How well do first-principles methods describe C6H14MgN8O14 (P-1)?

Volume: calculated: r2SCAN+rVV10 9.39 Å³/atom | experiment: 9.83 Å³/atom (150 K, diffraction)